DFT results

r2SCAN+rVV10 predicts that triclinic bromobenzeneboronic acid (C6H6BBrO2) in P-1 has a volume of 10.9 Å³ per atom. Measurements on it find a volume of 11.61 Å³/atom (108 K, diffraction).

r2SCAN+rVV10 gives monoclinic Sn2ClF3 in P2_1/m a volume of 20.1 Å³ per atom. In experiments on Sn2ClF3 (P212121), the volume is 20.39 Å³/atom (diffraction).

r2SCAN+rVV10 gives triclinic C17H15ClO5 in P-1 a volume of 9.5 Å³ per atom.

r2SCAN+rVV10 predicts that CsLaZnSe3 in Cmcm has a volume of 32.2 Å³ per atom.

r2SCAN meta-GGA gives Y3Ni2Rh2Si4 in Immm a volume of 17.2 Å³ per atom.

r2SCAN meta-GGA predicts that orthorhombic BiGaIn4 in Immm has a volume of 27.4 Å³ per atom.

r2SCAN meta-GGA gives tetragonal PdHf2H2 in I4/mmm a volume of 12.5 Å³ per atom.

r2SCAN+rVV10 gives BaTcO4I in C2/m a volume of 24.0 Å³ per atom.